DFT results

formula; space group; theory; r2SCAN Eg w/o SOC [eV]; observed
Fr2SiS3; C2/m; DFT-r2SCAN; 3.37; -
Ruddlesden-Popper PbBa2O4; I4/mmm, #139; DFT-r2SCAN; 1.75; band gap = 1.7 eV (tetragonal, powder)
TiBi2SrO6; R3, #146; DFT-r2SCAN; 3.23; -
Rb3KAu2Bi2; Pm; DFT-r2SCAN; 1.27; -